DFT results

According to DFT-PBE, Ir₂Si₃ (P3̄m1) has an average volume per atom of 15 Å3/atom.
According to rigid-ion Morse (force field), SrSnO₃ (Imma) has an average volume per atom of 13 Å3/atom. When SrSnO3 (Pnma) is measured, the volume is 13.07 Å³/atom (diffraction).
According to SevenNet-0 (machine-learned potential), In3Ga2Al3N8 (P3m1) (-2.4% uniaxial strain along [11-20]) has an average volume per atom of 13 Å3/atom.
At the DFT (LDA) level, Li₂PtGa (F4̄3m) shows an average volume per atom of 13 Å3/atom. Experimentally, it has a volume of 13.97 Å³/atom (diffraction).
At the DFT-PBEsol level, ordered Mg₀.₅Zn₀.₅S₀.₇₅Se₀.₂₅ (P3m1) shows an average volume per atom of 22 Å3/atom.
At the SevenNet-0 (machine-learned potential) level, Au2O3 (Fdd2) shows an average volume per atom of 14 Å3/atom. When it is measured, the volume is 12.95 Å³/atom (diffraction).
At the DFT-PBE level, Pb₆SnSe₇ (I4/mmm) shows an average volume per atom of 30 Å3/atom.
According to PET-OMat-S+D3(BJ) (machine-learned potential), WMoS3Se (Cm) (+1.5% biaxial strain in the (100) plane) has an average volume per atom of 18 Å3/atom.